crystal & space group & case & lab value & method & remark & result \\
\hline
tetragonal CuAg2TaSe4 & P-42m & - & - & DFT (PBEsol) & doubtful: the cell and its end members may not have kept one structure & energy of mixing from Cu3TaSe4 and Ag3TaSe4 in the P-43m structure -6.718 meV/atom \\
monoclinic Ga4AlP4N & Cm & - & - & r2SCAN meta-GGA & - & hole mass (harmonic mean over directions) 0.373 m_e \\
trigonal InGaAlP3(11-20) surface & P3m1 & 4.0 Å thick film & - & PBE+D3 & doubtful: it includes the strain energy of another functional's geometry & surface energy 0.7 J/m² \\
w-boron nitride(11-20) surface & - & 7.7 Å thick film & - & DFT-LDA & doubtful: it includes the strain energy of another functional's geometry & surface energy 2.7 J/m² \\
monoclinic InGa2Al3As6 & Pm & neutral As monovacancy (site 5 of 6), 24-atom simulation cell, with respect to the elemental phases & - & DFT (PBEsol) & - & formation energy 2.4 eV \\
monoclinic magnesium metasilicate(100) surface & C2/m & 10.4 Å thick film & - & HSE06@PBE & - & electron affinity 3.1 eV \\
monoclinic CoNi2PdGe2Si2 & Pm & - & - & DFT (PBEsol) & - & density of states within about 0.4 eV of the Fermi level 0.346 states/eV per atom \\
Ta3Pb & Pm-3n & - & - & WC & doubtful: it includes the strain energy of another functional's geometry & formation energy 0.3 eV per atom \\
monoclinic Ga3AlAs4 & Cm & - & - & DFT (PBE) & - & lattice constant a 13.51 Å; lattice constant b 4.075 Å; lattice constant c 7.052 Å; density 4.657 g/cm³; mean distance to the nearest neighbour 2.490 Å; β of the conventional cell 100.1 ° \\
tetragonal Sr2ZrRuO6 & I4/m & neutral O monovacancy (4-fold site), calculated in a cell of 30 atoms & - & DFT (PBEsol) & - & mean outward shift of the defect site's first shell of neighbours 0.013 Å; largest shift of a host atom 0.203 Å \\
orthorhombic ScAlN2 & Pna21 & - & - & r2SCAN+rVV10 & - & formation energy -1.8 eV per atom \\
tetragonal scheelite BiVO4 & I41/a & (001) surface, 5.8 Å film & - & MACE-MPA-0 (machine-learned potential) & - & surface energy 0.3 J/m² \\
rhombohedral Ti2CN(10-10) surface & R-3m & 4.3 Å thick film & - & r2SCAN meta-GGA & - & work function 4.4 eV \\
rhombohedral VSiC2(11-20) surface & R3m & 7.7 Å thick film & - & DFT (PBE) & - & density of states within about 0.2 eV of the Fermi level 0.391 states/eV per atom \\
hexagonal silicon carbide(10-10) surface & P63/mmc & 9.9 Å thick film & SiC (phase not stated): mean surface energy = 2.8 J/m² (ceramic) & DFT (PBE) & doubtful: it includes the strain energy of another functional's geometry & surface energy 3.0 J/m² \\
rhombohedral CdHgSeTe(11-20) surface & R3m & 6.7 Å thick film & - & PBE+D3 & - & electron affinity 4.0 eV \\
NaCl-type lutetium monosulfide & - & - & - & DFT (PBEsol) & - & density of states within about 0.2 eV of the Fermi level 0.406 states/eV per atom; mean Fermi velocity 9.551 10⁵ m/s \\
orthorhombic FeSnAs(100) surface & Pmn21 & 7.5 Å thick film & - & PET-OMat-S (machine-learned potential) & - & surface energy 1.0 J/m² \\
diamond-cubic Ge & Fd-3m & As substituting for Ge, 1.85% As & - & DFT (PBE) & - & lattice constant a 5.784 Å; mean distance from the doped site to its 4 nearest neighbours 2.554 Å; change in volume per atom 0.878 % \\
tetragonal gamma-lithium aluminum oxide(001) surface & - & 6.3 Å thick film & - & DFT (PBE) & - & electron affinity 2.6 eV \\
rhombohedral SnCSi6 & R3m & substitutional Sb on the Sn site, 1/4 substitution & - & DFT-LDA & - & density of states within about 0.4 eV of the Fermi level 0.173 states/eV per atom \\
tetragonal SrHfBiSb5 & P4/mmm & - & - & PET-OMat-S (machine-learned potential) & doubtful: the cell and its end members may not have kept one structure & energy of mixing from SrHfBi6 and SrHfSb6 in the P4/mmm structure 0.186 meV/atom \\
InGaSeS & - & two-dimensional (2D) nanosheet & - & PBE+D4 & doubtful & ionization energy 6.2 eV \\
monoclinic Ge2Si3 & C2/m & - & - & GFN1-xTB (tight binding) & - & calculated widest gap near the Fermi level 0.368 eV; calculated gap between filled and empty levels 0.368 eV \\
tetragonal dimanganese boride(101) surface & I4/mcm & 8.0 Å thick film & - & BLYP & doubtful & work function 3.9 eV \\
orthorhombic LiCr3O8 & Pnnm & neutral interstitial O, calculated in a cell of 48 atoms & - & HSE06 hybrid DFT & not the ground state & calculated widest gap near the Fermi level 2.734 eV; calculated gap between filled and empty levels 2.734 eV; net spin moment of the cell 12 μB; largest spin moment on one atom 2.397 μB \\
hexagonal IrCo3 & P-6m2 & - & - & r2SCAN meta-GGA & - & magnetic moment 1.5 μB per atom \\
orthorhombic Ga2AlN3(010) surface & Immm & 8.3 Å thick film & Ga2AlN3 (alloy, P63mc): band gap = 4.09 eV (film, photoluminescence peak) & PBE0@PBE & - & calculated smallest direct gap 3.583 eV \\
tetragonal KNa5Au2O2 & I4/mmm & - & - & r2SCAN meta-GGA & doubtful & hole mass (harmonic mean over directions) 1.456 m_e \\
orthorhombic titanium monosilicide & Cmmm & substitutional As on the Si site, +0.8% biaxial strain in the (010) plane, 1/16 doping & - & DFT (PBEsol) & - & density of states within about 0.4 eV of the Fermi level 0.612 states/eV per atom \\
triclinic Sc3InGa4N8 & P1 & - & - & DFT (PBEsol) & - & electron effective mass 0.25 electron masses \\
Mg2Zn4S3Se3 & P3m1 & Cu substituting for Zn (site 2 of 4), 1 in 12 & - & PET-OMat-S (machine-learned potential) & - & substitution energy 1.6 eV \\